Calculated properties

1. MgY3N [Pm-3m]: TM formation energy -0.79 eV per atom
2. La4Ni4As2SbP [Imm2]: PBEsol+DMFT largest lasting moment of a d shell in the paramagnet 0.057 μB, largest instantaneous moment of a d shell 0.990 μB, mass enhancement of the quasiparticles 1.143
3. Al1 Ba4 Ga3 O10 [Fmm2]: r2SCAN (remark: without LO-TO splitting) highest zone-center phonon frequency 732 cm⁻¹
4. Al1 Au3 Ga2 O6 [C2/m]: evGW0@PBEsol calculated smallest direct gap 1.560 eV
5. Ge1 Hf2 O8 Sn1 [C222]: HSE06 calculated band gap 4.78 eV
6. Li2HgGeS2Te2 [C2]: r2SCAN mean electron effective mass 0.18 electron masses
7. Ba1 Li1 Sn1 [P6_3/mmc]: r2SCAN (remark: doubtful: it relaxed to a cell whose proportions differ from the given one's by over 8%) volume 33.5 Å³ per atom
8. TaNbRu4Pt2 [I4/mmm]: optB86b-vdW volume 14.8 Å³ per atom
9. O4 Sc3 Y5 [C2]: LDA (remark: doubtful: it includes the strain energy of another functional's geometry) formation energy -2.19 eV per atom
10. Ag1 Ta1 Zr1 [P4/nmm]: SG4 density of states within about 0.2 eV of the Fermi level 0.885 states/eV per atom
11. Ga1 Ti1 [Cmcm]: PBEsol formation energy -0.49 eV per atom
12. Ca1 In2 O4 [Cmcm], +1% (100) biaxial strain: r²SCAN+D4 calculated band gap 2.33 eV [observed: unstrained Ca1 In2 O4 (orthorhombic, Pnma): band gap = 3.88 eV (powder, diffuse reflectance)]
13. Cu2SiSeTe2 [Cmc21]: PET-OMat-S (machine-learned potential) formation energy -0.12 eV per atom
14. Cd1 Hg2 S4 Zn1 [Cm], -0.5% [100] uniaxial strain: r2SCAN lowest optical phonon at the zone centre (negative if imaginary) 20.12 cm⁻¹
15. W2Mo2GeSi7 [P4mm]: HSEsol density of states within about 0.4 eV of the Fermi level 0.058 states/eV per atom
16. Bi2 O8 Sb4 Se1 [P-1]: PBEsol transverse speed of sound in a polycrystal 1.721 km/s, elastic Debye temperature 213.2 K